DFT results

At the PBE level, Au (Fm-3m) shows a B0 of 140 GPa. In the lab, it shows a bulk modulus of 173.2 GPa (300 K). According to WC, a free-standing 2D crystal of ordered Hf0.75Zr0.25Se2 (+2.25% biaxial strain in its plane) has an ionization energy of 5.77 eV. At the PBEsol level, a free-standing 2D crystal of LaTe3 shows a unit-cell edge length a of 4.370 Å, an average nearest-neighbor distance ⟨dNN⟩ of 3.156 Å and a thickness d from the bottommost to the topmost atom of 9.382 Å. At the PBEsol level, tetragonal TiHfCN (P4/mmm) (-1% biaxial strain in the (001) plane) shows a V/N of 10.6 Å3/atom. At the rev-vdW-DF2 level, cubic K3Bi (Fm-3m) (-1% uniaxial strain along [110]) shows a strain energy of 0.187 meV atom⁻¹ and a uniaxial stress (tension positive) of -0.151 GPa. At the WC level, cubic Ni (Fm-3m) shows a magnetization M of 0.63 Bohr magnetons per atom. In experiments on it, the saturation moment per atom is 0.62 μB (0 K). At the PBE level, trigonal Ga2Al3BAs6 (P3m1) (+2.25% shear strain between [11-20] and [1-100]) shows a strain energy of 1.165 meV atom⁻¹ and a σ_shear of 0.817 GPa. At the PBE+D3(BJ) level, monoclinic W2Mo2Se3Te5 (Pm) (+1.5% uniaxial strain along [010]) shows a density of electronic states g(E) within roughly 0.4 eV on either side of the Fermi level of 0.333 states/eV per atom, a strain energy of 1.382 meV atom⁻¹ and a uniaxial stress (tension positive) of 1.513 GPa. According to PBE, monoclinic Pd3Ga2Sb2 (C2/m) (on the lattice of Ni3Ga2Sb2) has an average nearest-neighbor distance ⟨dNN⟩ of 2.453 Å and a mean first-shell distance at the Pd site of 2.646 Å. At the PBE level, trigonal ordered Hg0.5Zn0.5Se (P3m1) (+1% biaxial strain in the (0001) plane) shows a V/N of 27.3 Å3/atom. At the PBE level, tetragonal Ge3STe2 (I4/mmm) shows a heat of formation of -0.07 eV per atom. At the r2SCAN level, hexagonal NiAl (P-6m2) shows a heat of formation of -0.48 eV per atom. In experiments on NiAl (Pm-3m), the formation enthalpy is -120 kJ/mol (thermochemical measurement). According to PBEsol, monoclinic ZnSnO3 (C2/m) has a heat of formation of -1.62 eV per atom. According to WC, a free-standing 2D crystal of WNbTe4 (+4% biaxial strain in its plane) has a density of electronic states g(E) within roughly 0.2 eV on either side of the Fermi level of 0.673 states/eV per atom. At the PBE+D3(BJ) level, monoclinic ordered Cd0.5Zn0.5Cl2 (P2/m) shows a V/N of 23.2 Å3/atom. At the PBE+D3(BJ) level, hexagonal WMoS2Se2 (P-6m2) shows a unit-cell edge length a of 3.213 Å, a c of 12.40 Å, a density of 7.520 g/cm3, an average nearest-neighbor distance ⟨dNN⟩ of 2.469 Å, a shortest Mo–neighbor distance in the first coordination shell of 2.414 Å and a maximum first-shell bond length around molybdenum of 2.414 Å. According to WC, a free-standing 2D crystal of WTaS3Te (remark: doubtful) has a work function of 5.76 eV. According to PBEsol, orthorhombic CuCoTiO4 (Imma) (-1% biaxial strain in the (001) plane) has a V/N of 9.8 Å3/atom. At the PBE level, rhombohedral HfSi5C6 (R3) shows a heat of formation of -0.17 eV per atom. According to PBEsol, monoclinic Ta6CN5 (P2/m) (at 1.5 GPa) has a V/N of 10.5 Å3/atom. According to PET-OMat-S (machine-learned potential), cubic ordered Mg0.75Zn0.25O (Pm-3m) (-1% biaxial strain in the (001) plane) has a V/N of 9.7 Å3/atom. At the PBE level, trigonal ScAl2N3 (P3m1) (-1% biaxial strain in the (0001) plane) shows a strain energy of 2.781 meV atom⁻¹ and a mean biaxial stress (tension positive) of -3.805 GPa. At the r2SCAN+rVV10 level, Nb4CrCN4 (R3m) shows a calculated band gap of 0.00 eV. At the MACE-MPA-0 (machine-learned potential) level, RbScCuN2 (P-4m2) shows a B0 of 54 GPa.